DFT (PBE) predicts that cubic silver (Ag) (Im-3m, #229) has an average DOS within approximately ±0.2 eV of the Fermi level of 0.290 states/eV per atom, an average vF of 13.62 10⁵ m/s, an elastic modulus C11 of 84.15 GPa, an elastic modulus C12 of 93.32 GPa and an elastic modulus C44 of 53.77 GPa. DFT (PBE) gives monoclinic TlGaSeTe (C2, #5) ([100], [010] shear strain component = +3.38%) (remark: doubtful: the k-points may have missed a band edge, or a crossing of bands) a calculated band gap Eg of 0.15 eV. PBE+D3(BJ) predicts that monoclinic Ga2AlPAs2 (Pm, #6) (biaxial ε∥ = +1%, (001) plane) has an orientationally averaged effective hole mass (harmonic average) of 0.158 m_e. Experimentally, WSe2 (P63/mmc) has a band gap of 1.2 eV (n-type). PBE0@PBE predicts that 2H-tungsten diselenide ((0001) plane strained biaxially by +3%, remaining dimensions unchanged) has a calculated band gap Eg of 1.95 eV. vdW-DF2 gives orthorhombic CoZrH3 (Cmcm, #63) (ISPIN = 1) a V/N of 8.5 Å^3/atom. rev-vdW-DF2 gives hexagonal BeHg2SiC2 (P-6m2, #187) a calculated band gap Eg of 0.00 eV. DFT (PBEsol) predicts that orthorhombic Al2TaNbO8 (Imm2, #44) has an electron effective mass m* of 1.39 m_e. AM05 gives orthorhombic BeVMn (Ama2, #40) (biaxial ε∥ = +1%, (001) plane) a calculated band gap Eg of 0.00 eV. DFT (PBEsol) gives NaScAl4 (Pm) an average DOS within approximately ±0.2 eV of the Fermi level of 0.491 states/eV per atom. DFT (PBEsol) predicts that CrNbN2 (P-6m2) (spins ferromagnetic) has a V/N of 9.4 Å^3/atom. DFT (PBE) gives tetragonal GdNi2Ge2 (I4/mmm, #139) (remark: without LO-TO splitting) a top zone-centre optical mode of 248 cm⁻¹. As measured, unstrained TiN (Fm-3m) has a volume of 9.49 Å³/atom (diffraction). PET-OMAD-S (machine-learned potential) gives titanium nitride (TiN) (biaxial ε∥ = -1.5%, (001) plane) a V/N of 9.1 Å^3/atom. DFT (r2SCAN) gives tetragonal Pb3STe2 (I4/mmm, #139) a V/N of 32.3 Å^3/atom. CHGNet 0.3.0 (machine-learned potential) gives tetragonal MoW2N3 (I4/mmm, #139) (under 4 GPa) a V/N of 10.4 Å^3/atom. DFT (r2SCAN) predicts that Na2TaNbO6 (R3) (+1% biaxial strain in the (0001) plane) has a V/N of 12.0 Å^3/atom. GFN1-xTB (tight binding) predicts that SnSi5 (P3m1) (on the lattice of GeSi5) has a G_VRH of 32.73 GPa, a Hill Young's modulus EH of 88.58 GPa, an elastic modulus C11 of 148.6 GPa, an elastic modulus C12 of 78.53 GPa, an elastic modulus C13 of 68.40 GPa and an elastic modulus C33 of 177.7 GPa. DFT (PBEsol) gives HfMo2N3 (C2/m) a V/N of 10.4 Å^3/atom. DFT (r2SCAN) predicts that tetragonal zirconium silicon selenide (ZrSiSe) (P4/nmm, #129) has an elastic modulus C44 of 76.24 GPa, a Poisson's ratio (Voigt–Reuss–Hill average) of 0.197, a polycrystalline P-wave velocity of 5.178 km/s, a speed of sound (shear waves, polycrystal) of 3.181 km/s and a Debye temperature derived from elastic moduli of 392.5 K. DFT-LDA gives a free-standing 2D crystal of Ge2PBr (biaxial in-plane strain ε = +2%) (remark: doubtful) an orientationally averaged effective hole mass (harmonic average) of 0.278 m_e. optB88-vdW predicts that trigonal Sn2S3Se (P3m1, #156) (remark: doubtful: it includes the strain energy of another functional's geometry) has a formation energy of -0.41 eV per atom. GFN1-xTB (tight binding) predicts that monoclinic Ge2Si3 (Cm, #8) (under 3 GPa) has a calculated lowest direct band-gap energy E_dir of 0.650 eV. MACE-MPA-0 (machine-learned potential) predicts that orthorhombic In3GaP4 (Cmmm, #65) has a minimum optical phonon frequency ω_min at the Γ point (imaginary modes negative) of 42.99 cm⁻¹. DFT (PBE) gives rhombohedral SrSnHfZrO6 (R3m, #160) (biaxial ε∥ = -1%, (0001) plane) a cell parameter a of 5.832 Å, a c-axis lattice parameter of 14.77 Å, a ρ of 6.553 g/cc, an average nearest-neighbor distance of 2.122 Å, a smallest first-neighbour distance of hafnium of 1.998 Å and a maximum distance from Hf to its first-shell neighbors of 2.190 Å. HSE06@PBE gives CsBrF (I4/mmm) a calculated lowest direct band-gap energy E_dir of 3.894 eV. DFT-LDA gives trigonal BiSb5Te6 (P3m1, #156) (remark: doubtful: it includes the strain energy of another functional's geometry) a formation energy of -0.13 eV per atom. In the lab, Pb2FeTaO6 (alloy, R3m) shows an ordered moment of 3.08 μB (for Fe, 10 K, neutron powder diffraction). DFT (PBE) gives tetragonal lead iron tantalate (Pb2FeTaO6) (P4/mmm, #123) an average DOS within approximately ±0.2 eV of the Fermi level of 0.267 states/eV per atom, a spin polarization ratio near the Fermi energy of -52.49 % and a maximum site-projected spin moment of 3.518 Bohr magnetons. DFT (PBE) gives cubic Mg4GeSiO8 (F-43m, #216) (remark: doubtful) an orientationally averaged effective hole mass (harmonic average) of 2.232 m_e. DFT-LDA gives germanium-IV an average DOS within approximately ±0.2 eV of the Fermi level of 0.201 states/eV per atom and a structural energy difference relative to the P43212 form of 7.01 meV atom⁻¹. MACE-MPA-0 (machine-learned potential) predicts that Ta3Nb5N8 (P3m1) has a G_VRH of 173.4 GPa, a Hill Young's modulus EH of 455.3 GPa, an elastic modulus C11 of 665.1 GPa, an elastic modulus C12 of 279.1 GPa, an elastic modulus C13 of 242.8 GPa and an elastic modulus C33 of 791.2 GPa. DFT (PBE) predicts that Hf3TiN4 (R-3m) has a calculated band gap Eg of 0.00 eV. WC predicts that wurtzite AlN (P63mc) (+1.2% uniaxial strain along [11-20]) has a strain energy per atom of 1.458 meV atom⁻¹ and a σ_uniaxial (tensile > 0) of 3.645 GPa. GFN1-xTB (tight binding) predicts that orthorhombic SiGe (Pmma, #51) has a ΔE relative to the I212121 configuration of 1.116 meV atom⁻¹.